Computed values

At the DFT-HSE06 level, the ordered Cd0.5Hg0.5Te (11-20) surface (R3m, no. 160) (6.9 Å film) shows a computed band gap of 1.75 eV.

According to DFT-PBEsol, the As2Ga3Sb (010) surface (Imm2, no. 44) (18.5 Å film) has a valence band maximum below the vacuum level of 4.54 eV.

At the DFT-PBEsol level, N substituting for O (next to 1 Ga and 3 In) in InGaZnO4 (R3m) (1 in 16) (remark: doubtful: it includes the strain energy of another functional's geometry) shows a substitution energy of 4.68 eV.

According to PET-MAD-S 1.6 (machine-learned potential), AsIn6P5 (Cm, no. 8) has a Voigt–Reuss–Hill shear modulus of 28.60 GPa and a Young's modulus E in the Hill approximation of 74.53 GPa.

According to WC, the Cd2MgSeTe2 (11-20) surface (P3m1, no. 156) (4.5 Å film) has a computed band gap of 2.49 eV.

At the DFT-r2SCAN level, the ordered In0.5Ga0.5P (110) surface (Pmn2_1, no. 31) (3.6 Å film) shows a computed band gap of 0.48 eV. As measured, bulk In0.5Ga0.5P (alloy, F-43m) has a band gap of 1.9 eV (295 K).

According to PET-OMat-S (machine-learned potential), Mg substituting for In (site 4 of 4) in In2AlSb3 (P3m1) (1 in 12) has a substitution energy of -0.01 eV.

At the DFT-PBE level, a (10-11) thin film of calcium zinc antimonide CaZn2Sb2 (about 14 Å thick, with Cd for the outermost Zn) shows a nearest-neighbor distance averaged over all atoms of 2.789 Å, a distance between the outermost atomic planes of 11.52 Å and a nearest-neighbour distance from a substitution site to the rest of the slab of 2.735 Å.

At the PET-OMat-S (machine-learned potential) level, the lanthanum yttrium nitride LaYN2 (P4/mmm, no. 123) shows a mean atomic volume of 16.8 Å³/atom.

According to DFT-PBEsol, the (11-20) surface of ScInN2 (R-3m) (6.5 Å film) has a CBM depth below vacuum of 3.97 eV.

According to PET-OMat-S (machine-learned potential), Fe6Co4NiPd intermetallic (I4/mmm, no. 139) has a mean atomic volume of 11.9 Å³/atom.

At the SCAN level, the wurtzite AlSb (10-10) surface (11.3 Å film) (remark: doubtful: it includes the strain energy of another functional's geometry) shows a surface energy γ of 0.60 J/m^2.

According to revPBE, the GeNiPtSi (110) surface (P4mm, no. 99) (4.8 Å film) has a DOS within ~0.2 eV of E_F of 0.276 states/eV per atom.

According to PBE+D3(BJ), ordered InSe0.75S0.25 (Cm, no. 8) has a mean atomic volume of 28.3 Å³/atom.

According to DFT-PBEsol, C2HfSi (P6_3mc, no. 186) has a mean atomic volume of 13.0 Å³/atom.

According to DFT-PBEsol, the Al2AsInP2 (100) surface (Imm2, no. 44) (4.0 Å film) has a surface energy γ of 0.67 J/m^2.

According to DFT-PBEsol, v(Al)^× in magnesium indium aluminum oxide MgInAlO4 (R3m, no. 160) (28-atom cell) has a total magnetization of the cell of 3.001 μB and a largest on-site spin moment of 0.467 μB.

According to DFT-r2SCAN, the (001) surface of B19 MoIr (Pmma) (9.6 Å film) has a DOS within ~0.2 eV of E_F of 0.913 states/eV per atom.

According to DFT-PBEsol, the tetragonal Cu2HgI4 (101) surface (11.1 Å film) has a valence band maximum below the vacuum level of 5.27 eV.

According to DFT-PBE, v(Ti)^× in alpha-Ti (under +2.4% of biaxial strain in the (0001) plane, 36-atom cell, from the pure elements) has an E_f of 2.12 eV. Measurements on Ti (P63/mmc) find a vacancy formation energy of 1.27 eV.

At the DFT-PBE level, Ag2As2S3Te2Se (Cm) (remark: doubtful: the cell and its end members may not have kept one structure) shows an energy of mixing ΔE_mix (reference states: Ag2As2S3Te3 and Ag2As2S3Se3, both in space group Cm) of 7.590 meV atom⁻¹.

At the DFT-r2SCAN level, a neutral C interstitial in ZrTa2C3 (Pmmm) (24-atom cell) shows a DOS within ~0.4 eV of E_F of 0.261 states/eV per atom.

According to DFT-PBE, the gamma-AlTi (110) surface (12.0 Å film) has a DOS within ~0.2 eV of E_F of 0.932 states/eV per atom.

At the HSE06+D4 level, the ordered GaAs0.5Sb0.5 (11-20) surface (P3m1, no. 156) (4.2 Å film) shows a computed band gap of 2.16 eV. Measurements on bulk GaAs0.5Sb0.5 (alloy, F-43m) find a band gap of 0.81 eV.

At the r²SCAN+D3(BJ) level, ordered Ta0.5Nb0.5C (P4/mmm, no. 123) shows a bulk modulus B of 333 GPa.

According to DFT-PBEsol, GaIn3Sb3As (Aem2) has a formation energy per atom of -0.10 eV atom⁻¹.

At the AM05 level, the ordered PtGe0.5Si0.5 (010) surface (Pmc2_1, no. 26) (18.1 Å film) shows a computed band gap of 0.00 eV.

At the SevenNet-0 (machine-learned potential) level, the (11-20) surface of In3AsSb2 (P-3m1) (6.2 Å film) shows a surface energy γ of 0.38 J/m^2.

At the PBE+D3(BJ) level, BiMg2N4Sb (I-4m2, no. 119) shows a DOS within ~0.4 eV of E_F of 0.182 states/eV per atom.

According to DFT-r2SCAN, the ordered Ta0.5Nb0.5P (010) surface (Pc, no. 7) (4.7 Å film) has a surface energy γ of 2.11 J/m^2.

According to vdW-DF-cx, Ti2Br3Cl5 (P1) (remark: doubtful) has a directionally averaged hole effective mass (harmonic mean) of 3.545 m0.

According to DFT-PBEsol, the (100) surface of Hf3Ge2 (P4/mbm) (3.6 Å film) has a surface energy γ of 2.40 J/m^2.